Br (I4/m) by DFT-LDA -> volume 32 Å³ per atom [lab value: Br (Cmce): volume 33.99 Å³/atom (250 K, diffraction)]
Y3Lu3WO12 (R3, #146) by r2SCAN+D3(BJ) -> formation energy -3.7 eV per atom
CoNi2Ga (P4/mmm, #123), uniaxially strained by -2% along [001] by MACE-MPA-0 (machine-learned potential) -> volume 11 Å³ per atom
Mg3CdS3Se (Cm, #8) by hybrid DFT (HSE06) -> calculated band gap 3.4 eV
Cu2GeSSe2 (Cmc2_1, #36) by DFT (PBEsol) -> lowest optical phonon at the zone centre (negative if imaginary) 50.34 cm⁻¹, mean lattice thermal conductivity at 300 K 6.066 W/(m K), mean lattice thermal conductivity at 300 K with a single isotope of each element 6.141 W/(m K)
Mg2SO (Cmmm), +1.8% shear strain between [010] and [100] by r2SCAN+D3(BJ)-ATM -> lowest optical phonon at the zone centre (negative if imaginary) 59.28 cm⁻¹, mean electronic relative permittivity 3.424, long-wavelength refractive index (mean over directions) 1.850
IrPtGeSi (Pmc2_1, #26) by TPSS (remark: doubtful: it includes the strain energy of another functional's geometry) -> formation energy -0.6 eV per atom
MgZnSe2 (R3m), +1.5% biaxial strain in the (0001) plane by DFT (PBEsol) -> lowest optical phonon at the zone centre (negative if imaginary) 51.79 cm⁻¹, mean lattice thermal conductivity at 300 K 10.32 W/(m K), lattice thermal conductivity across the c axis at 300 K 10.90 W/(m K), lattice thermal conductivity along the c axis at 300 K 9.173 W/(m K), mean lattice thermal conductivity at 300 K with a single isotope of each element 10.82 W/(m K)
MoNi5 (Cmmm) by hybrid DFT (HSE06) -> volume 11 Å³ per atom
TiMoRu (P4/nmm, #129) by SevenNet-l3i5 (machine-learned potential) -> shear modulus (Hill average) 45.42 GPa, Young's modulus (Hill average) 127.4 GPa, elastic constant C11 278.9 GPa, elastic constant C12 202.7 GPa, elastic constant C13 195.3 GPa, elastic constant C33 227.0 GPa
MgHg2Zn2Se5 (Imm2, #44) by hybrid DFT (HSE06) -> volume 26 Å³ per atom
ScZrN (P-6m2, #187), +1.5% isotropic strain within the (11-20) plane by DFT (PBEsol) -> density of states within about 0.2 eV of the Fermi level 0.378 states/eV per atom, energy relative to the unstrained cell 5.773 meV/atom, mean in-plane stress, positive in tension 3.917 GPa
Sc6In2O (Fm-3m, #225) by DFT (PBEsol) (remark: without LO-TO splitting) -> highest zone-center phonon frequency 427 cm⁻¹
TaNi3 (Fmmm, #69) by WC -> density of states within about 0.4 eV of the Fermi level 0.451 states/eV per atom
CdIn2PbCl6 (R3, #146) by DFT (PBEsol) -> volume 30 Å³ per atom
TaB2 (R-3m) by DFT (PBEsol) -> density of states within about 0.2 eV of the Fermi level 0.398 states/eV per atom, mean Fermi velocity 5.790 10⁵ m/s, shear modulus (Hill average) 181.0 GPa, Young's modulus (Hill average) 442.9 GPa, elastic constant C11 438.6 GPa, elastic constant C12 169.0 GPa [lab value: TaB2 (P6/mmm): shear modulus 228 GPa (powder), Young's modulus 550 GPa]